Simulation summary

formula; symmetry; case; lab value; functional; remark; result
CaBiO₂I; Cmcm; -; -; hybrid DFT (HSE06); -; calculated energy band gap 3.79 eV
Ba2CaF6; Immm; Sr substituting for Ba, 1 in 8; -; DFT (r2SCAN); -; "calculated widest band gap in the vicinity of the Fermi level 7.303 eV; calculated gap between the highest occupied and lowest unoccupied levels 7.303 eV"
Zr₂NbCN₂(101̄0) slab; P3̄m1; 11.1-Å-thick slab; -; PET-OMat-S (machine-learned potential); -; surface formation energy 2.25 J/m2
Sr₃Mn₂FeO₉; P3m1; strontium-site rubidium (Rb_Sr) (site 2 of 3), 1/9 substitution; -; DFT (r2SCAN); -; substitution energy 5.32 eV
ScIn₂Al₂N₅; Imm2; -; -; r²SCAN+rVV10; -; "calculated widest band gap in the vicinity of the Fermi level 1.996 eV; calculated gap between the highest occupied and lowest unoccupied levels 1.996 eV"
MgScRhPd; -; slab cut parallel to the (110) plane, ca. 11 Å thick, outermost magnesium exchanged for cadmium; -; hybrid DFT (HSE06); -; electron work function 4.03 eV
CaMg₃(0001) slab; P6₃/mmc; 10.6-Å-thick slab; -; DFT (r2SCAN); doubtful; density of states within about 0.2 eV of the Fermi energy 0.583 states/eV per atom
MoPd₇(100) slab; I4/mmm; 5.8-Å-thick slab; -; SevenNet-l3i5 (machine-learned potential); -; surface formation energy 1.33 J/m2
Ta5C2N3; P-6m2; neutral N interstitial, 40-atom cell; -; DFT (r2SCAN); -; density of states within about 0.4 eV of the Fermi energy 0.259 states/eV per atom
ordered AlP₀.₅Sb₀.₅(110) slab; I4̄2d; 4.1-Å-thick slab; -; HSE12; -; electron affinity 3.41 eV
AlN; R3m; neutral Al vacancy (site 1 of 5), 70-atom cell, N-rich; -; r²SCAN+D4; doubtful: it includes the strain energy of another functional's geometry; defect formation energy 6.39 eV
Cs₂WO₂F₄(010) slab; C2/m; 12.3-Å-thick slab; -; HISS; doubtful: it includes the strain energy of another functional's geometry; surface formation energy 0.17 J/m2
VNiGe(001) slab; P2₁/m; 20.1-Å-thick slab; -; TM; -; electron work function 4.29 eV
Fe6Co2N; -; (101) film, about 8 Å thick (on the ordered crystal's own axes); -; DFT (PBEsol); -; "lattice parameter along the a axis 5.508 Å; lattice constant b 8.290 Å; average nearest-neighbor distance 1.988 Å; thickness excluding van der Waals radii 6.780 Å"
CrRh2Sn; I4/mmm; -; a = 4.09, c = 7.16 Å; DFT (r2SCAN); -; "lattice parameter along the a axis 4.111 Å; c 7.166 Å"
IrBiP; P2₁/c; -; -; DFT (PBEsol); doubtful; static dielectric constant 46.0
LaCuO₃(100) slab; P2₁/c; 12.8-Å-thick slab; -; r²SCAN+D4; -; ionisation energy 4.44 eV
blue gold (AuIn₂); -; gold-site mercury (Hg_Au), 1/8 substitution; -; DFT (PBEsol); -; substitution energy 0.73 eV
Sc₆SiS₅; C2/m; silicon-site indium (In_Si), 1/4 substitution; -; r²SCAN+SOC; -; density of states within about 0.4 eV of the Fermi energy 0.432 states/eV per atom
CsLiMgS₂; C2/m; -; -; DFT (r2SCAN); -; "lattice parameter along the a axis 13.38 Å; lattice constant b 4.138 Å; c 10.43 Å"
HoCu₂In; Fm3̄m; -; -; hybrid DFT (HSE06); -; net magnetic moment μ 0.86 Bohr magnetons per atom
Sc₄AuGa₃(110) slab; P4/mmm; 9.4-Å-thick slab; -; DFT (PBEsol); -; electron work function 3.88 eV
ordered Sr₀.₅Ca₀.₅Ga(110) slab; Amm2; 9.1-Å-thick slab; -; MS-PBEl; -; electron work function 2.87 eV
Sc₃Ir₂Ga₃; P31m; neutral iridium on the gallium site (Ir_Ga), calculated in a cell of 24 atoms; -; DFT (PBEsol); -; density of states within about 0.4 eV of the Fermi energy 0.635 states/eV per atom
BaPtAuBi₂; P2₁/m; -; -; DFT (r2SCAN); -; density of states within about 0.2 eV of the Fermi energy 0.361 states/eV per atom
Ag₂SiTe₃; Cm; silver-site lead (Pb_Ag), 1/12 substitution; -; hybrid DFT (HSE06); -; substitution energy 0.95 eV
Au₇Cu₂; P6̄2m; gold-site zinc (Zn_Au) (12-fold site), 1/21 substitution; -; BEEF-vdW; -; substitution energy -0.51 eV
LaFeAl₁₁; P1̄; neutral hydrogen interstitial (Hᵢ), calculated in a cell of 26 atoms; -; r²SCAN+SOC; -; density of states within about 0.4 eV of the Fermi energy 0.414 states/eV per atom
CuIrS₂(100) slab; C2/m; 11.7-Å-thick slab; -; DFT (r2SCAN); -; electron affinity 3.50 eV
TaWO4; Cm; -; -; HISS; -; density of states within about 0.2 eV of the Fermi energy 0.125 states/eV per atom
KScTl₂I₆; R3; neutral missing thallium atom (V_Tl) (site 1 of 2), calculated in a cell of 30 atoms; -; DFT (r2SCAN); -; "calculated widest band gap in the vicinity of the Fermi level 2.156 eV; calculated gap between the highest occupied and lowest unoccupied levels 0.137 eV"
ZrSn₂S₃Se₃; P3m1; -; -; DD-RSH-CAM; -; "calculated widest band gap in the vicinity of the Fermi level 1.287 eV; calculated gap between the highest occupied and lowest unoccupied levels 1.287 eV"